compound; space group; case; lab value; method; remark; result
CuBr2 (copper(II) bromide); #12; -; formation enthalpy -34 kcal/mol (298 K); SevenNet-0 (machine-learned potential); doubtful: it includes the strain energy of another functional's geometry; enthalpy of formation -0.39 eV atom⁻¹
Sr2ZrSnO6; #14; (010) face, 5.8-Å-thick slab; -; r2SCAN+D3(BJ)-ATM; -; theoretical energy band gap 3.42 eV
NbPtGe; #187; (11-20) face, 8.6-Å-thick slab; bulk NbPtGe (Pnma): band gap 0 eV (metallic, no gap); HSE06; -; theoretical energy band gap 0.00 eV
Y3PtIn3Sn2; #189; -; -; optPBE-vdW; -; density of states within about 0.2 eV of the Fermi energy 0.584 states/eV per atom
La6UO12; #148; neutral H_i, supercell of 38 atoms; -; HSE06; -; "theoretical widest band gap in the vicinity of the Fermi level 1.716 eV; theoretical E_LUMO − E_HOMO 1.471 eV; total spin moment per cell 1 μ_B; maximum spin magnetic moment on a single atom 1.072 μ_B"
V4W5; #139; -; -; PBEsol; -; volume per atom 14.4 A^3/atom
NbNi2; #139; -; -; MACE-MPA-0 (machine-learned potential); -; "second-order elastic constant C44 99.65 GPa; polycrystalline Poisson's ratio ν (Hill average) 0.325"
BaAl2S4 (barium thioaluminate); -; (100)-oriented slab, thickness: approx. 8 Å, indexing: ordered cell, substitution: Te for outermost S; -; HISS; -; theoretical direct band gap 3.732 eV
Cd2Ir2AlSn3; #8; -; -; PET-MAD-S 1.6 (machine-learned potential); -; enthalpy of formation -0.23 eV atom⁻¹
zinc-blende germanium carbide; -; -; -; LDA; -; Debye temperature from elastic constants 727.1 K
FeSbSe; #14; (010) face, 12.1-Å-thick slab; -; r2SCAN; -; specific surface energy 0.98 J m⁻²
Ga2Al3; R-3m; neutral Al interstitial, 65-atom cell; -; r2SCAN; -; density of states within about 0.4 eV of the Fermi energy 0.340 states/eV per atom
FePt3Ga; #15; -; -; SevenNet-0 (machine-learned potential); -; volume per atom 14.8 A^3/atom
YNbN2; P63/mmc; (11-20) surface, 7.9 Å film; -; r2SCAN; -; specific surface energy 2.45 J m⁻²
TiV2N; #129; -; -; r2SCAN+D3(BJ)-ATM; -; enthalpy of formation -1.03 eV atom⁻¹
Cd3Zn4O7; #8; Cu_Zn (site 3 of 4), 1 out of 12; -; HSE06; -; "theoretical widest band gap in the vicinity of the Fermi level 1.334 eV; theoretical E_LUMO − E_HOMO 1.334 eV; total spin moment per cell 1 μ_B; maximum spin magnetic moment on a single atom 0.756 μ_B"
GaAl3AsP2Bi; Cm; -; -; HSE06; -; Debye temperature from elastic constants 357.7 K
Ti2TaMo3; #156; -; -; HSE06; -; theoretical energy band gap 0.00 eV
Mg2Ga; #194; (10-11) face, 10.6-Å-thick slab; -; PBEsol+D3(BJ); -; theoretical energy band gap 0.00 eV
Nb10FeCo; I4/mmm; -; -; PET-OMat-S (machine-learned potential); -; "transverse acoustic velocity vT in polycrystalline form 1.748 km/s; Debye temperature from elastic constants 229.7 K"
Mn2Fe2PdNi; #38; -; -; HSE06; -; net spin moment 2.43 μB per atom
Na2Tl3Br5; #12; -; -; PET-OMat-S (machine-learned potential); -; bulk modulus B 15 GPa
Mg4AgIn5; #123; -; -; LDA; doubtful: it includes the strain energy of another functional's geometry; enthalpy of formation -0.11 eV atom⁻¹
LaAgSe2O8; #164; -; -; WC; -; enthalpy of formation -1.21 eV atom⁻¹